Calculated properties

| Crystal | Space group | Case | experiment | Theory | Remark | Calculated band gap [eV] |
|---|---|---|---|---|---|---|
| HgZnTe2 | R3m | +1.5% shear strain between [1-100] and [0001] | - | LAK | - | 0.31 |
| monoclinic Cu3Mn2 | #12 | under biaxial strain of +3% in the (001) plane, other dimensions fixed | - | DFT-LDA | - | 0.00 |
| tetragonal GeHfO8SiZr | #82 | - | - | GGA-PBEsol | - | 4.32 |
| LiCuBr2 | - | sheet, +1% uniaxial strain in its plane, at right angles to a shortest lattice vector, other dimensions held | - | PW91 | - | 2.29 |
| hexagonal SnTe2 (tin ditelluride) | #186 | - | - | HSE | - | 0.00 |
| tetragonal BiCuOSe | #129 | pressurized to 4 GPa | BiCuOSe (ZrCuSiAs type, P4/nmm) at ambient pressure: band gap 0.8 eV | GGA-PBE | - | 0.40 |
| monoclinic AlCs2GaS4 | #5 | (001) plane strained biaxially by -2.4% | - | HSE06@PBE | - | 4.39 |
| cubic CdO3Ta | #221 | - | - | GGA-PBEsol | - | 0.00 |
| AuInO2 | P3m1 | - | - | GGA-PBEsol | - | 0.00 |
| hexagonal In2PSbSr | #186 | - | - | PBE0@PBE | - | 0.48 |
| NaMnH3 | Pm-3m | +1.5% biaxial strain in the (111) plane | - | HSE | not the ground state | 2.58 |
| trigonal AsGa2P | #156 | - | AsGa2P (alloy, F-43m): band gap 2.0 eV (300 K) | GW (G₀W₀@LDA) | - | 1.26 |